First-principles data

Within SevenNet-0 (machine-learned potential), BaSrHfZrO<sub>6</sub> (No. 47) is found to have a volume of 14.8 Å³/atom.
NbWSSe<sub>3</sub> (No. 156) (+1% isotropic strain within the (0001) plane) was studied in GFN1-xTB (tight binding), where its volume equals 18.1 Å³/atom.
Within MACE-MPA-0 (machine-learned potential), Ag3Bi2PS6 (P-3m1) is found to have a volume of 21.1 Å³/atom.
SnSiGe<sub>2</sub>O<sub>8</sub> (No. 12) (C2/m ordering, 33% unlike pairs) was studied in DFT-r2SCAN, where its volume equals 9.7 Å³/atom.
Within PET-OMat-S (machine-learned potential), ZnFeC<sub>2</sub>O<sub>6</sub> (No. 148) is found to have a volume of 10.0 Å³/atom.
Within MACE-MPA-0 (machine-learned potential), ZrSi<sub>3</sub>C<sub>2</sub>Ge<sub>2</sub> (No. 156) (under 4 GPa) is found to have a volume of 14.6 Å³/atom.
wurtzite gallium antimonide (No. 186) (-0.5% isotropic strain within the (0001) plane) was studied in DFT-r2SCAN, where its volume equals 28.4 Å³/atom.
Within PET-MAD-S 1.6 (machine-learned potential), Ga2AlAs3 (I-4m2) is found to have a volume of 22.9 Å³/atom.
VWO5 (I4mm) (at 2.5 GPa) was studied in DFT-r2SCAN, where its volume equals 16.3 Å³/atom.
Within r2SCAN+rVV10, Pb<sub>3</sub>ZnO<sub>4</sub> (No. 123) is found to have a volume of 17.0 Å³/atom.
Within PET-MAD-S 1.6 (machine-learned potential), Hf<sub>2</sub>Ti<sub>2</sub>CN<sub>3</sub> (No. 8) (-0.8% isotropic strain within the (001) plane) is found to have a volume of 10.7 Å³/atom.
Within DFT-PBE, BAl<sub>3</sub>N<sub>4</sub> (No. 6) is found to have a volume of 9.4 Å³/atom.
ScNbSi<sub>2</sub> (No. 26) was studied in DFT-PBE, where its volume equals 16.4 Å³/atom.
Within DFT-PBEsol, NbSiC<sub>2</sub> (No. 156) (P3m1 ordering, 12% unlike pairs) is found to have a volume of 12.1 Å³/atom.
Within DFT-PBEsol, SnSi<sub>4</sub>Ge<sub>5</sub> (No. 82) is found to have a volume of 22.5 Å³/atom.
alpha-quartz silica (No. 154) (+1.2% isotropic strain within the (10-10) plane) was studied in vdW-DF-cx, where its volume equals 12.0 Å³/atom. As measured, unstrained SiO2 (P3121) has a volume of 12.62 Å³/atom (diffraction).
Al<sub>3</sub>NPAs (No. 156) (uniaxial strain ε = -1.2% along [0001]) was studied in PET-OMat-S+D3(BJ) (machine-learned potential), where its volume equals 17.3 Å³/atom.
Within DFT-PBE, CrWSb<sub>2</sub> (No. 164) is found to have a volume of 21.0 Å³/atom.
Within PET-MAD-S 1.6 (machine-learned potential), Ni6SbTe2 (I4mm) (+2% biaxial strain in the (110) plane) is found to have a volume of 15.5 Å³/atom.
ScNbC<sub>2</sub> (No. 166) (-1% isotropic strain within the (11-20) plane) was studied in PET-OMat-S (machine-learned potential), where its volume equals 11.7 Å³/atom.
CdAl<sub>2</sub>SnO<sub>6</sub> (No. 164) (+1.5% isotropic strain within the (0001) plane) was studied in rev-vdW-DF2, where its volume equals 11.6 Å³/atom.
Ga2TeSe (P3m1) (+0.8% biaxial strain in the (0001) plane) was studied in PBE+D3(BJ), where its volume equals 27.4 Å³/atom.
Within DFT-PBEsol, CoPt (No. 166) (under 4 GPa) is found to have a volume of 12.8 Å³/atom. In experiments on CoPt (P4/mmm) at ambient pressure, the volume is 13.34 Å³/atom (diffraction).
SbVF<sub>8</sub> (No. 12) was studied in PBE+D3(BJ), where its volume equals 13.6 Å³/atom.
Within GFN1-xTB (tight binding), Sn<sub>3</sub>Ge<sub>7</sub> (No. 160) (+0.75% isotropic strain within the (0001) plane) is found to have a volume of 27.0 Å³/atom.
fcc technetium was studied in PW91, where its volume equals 14.5 Å³/atom. Measurements on Tc (P63/mmc) find a volume of 14.30 Å³/atom (diffraction).
Within PBE+D3, K2PbSnBr6 (P4/mmm) is found to have a volume of 40.1 Å³/atom.
Within MACE-MPA-0 (machine-learned potential), calcium tellurate (No. 63) is found to have a volume of 16.3 Å³/atom. Measurements on CaTeO4 (Pna21) find a volume of 16.87 Å³/atom (293 K, diffraction).
TaVCN (No. 25) was studied in rVV10, where its volume equals 10.4 Å³/atom.
Within DFT (LDA), Pt<sub>2</sub>Ge (No. 62) is found to have a volume of 15.1 Å³/atom.
ScB<sub>5</sub>As<sub>6</sub> (No. 38) was studied in rev-vdW-DF2, where its volume equals 16.1 Å³/atom.
Ta3W2C5 (R-3m) (at 2 GPa) was studied in DFT-r2SCAN, where its volume equals 10.8 Å³/atom.